Simulation summary

AlSn (P-6m2), -3% uniaxial strain along [0001]
functional: LDA
calculated VBM–CBM gap: 0.00 eV

Ge4SSe3 (Pm)
functional: HSE06@PBE
calculated VBM–CBM gap: 1.44 eV
expt.: GeS0.25Se0.75 (alloy, Pnma): band gap = 1.27 eV (nanostructure, diffuse reflectance)

BiCa2NbO6 (Amm2)
functional: r²SCAN
calculated VBM–CBM gap: 3.49 eV

SiO2 (P6222)
functional: PBEsol+D3
calculated VBM–CBM gap: 5.56 eV
expt.: SiO2 (phase not stated): band gap = 9.0 eV (indirect)

cubic Na2O4W
functional: HSE06@PBE
calculated VBM–CBM gap: 6.66 eV

CO8Ti3 (P3m1)
functional: RPBE
calculated VBM–CBM gap: 2.73 eV

SiC (P3m1), at 3 GPa
functional: RPBE
calculated VBM–CBM gap: 1.76 eV
expt.: SiC (phase not stated) at ambient pressure: band gap = 3.23 eV (one of several polytypes)

O4SiSn (P2)
functional: LDA
calculated VBM–CBM gap: 2.06 eV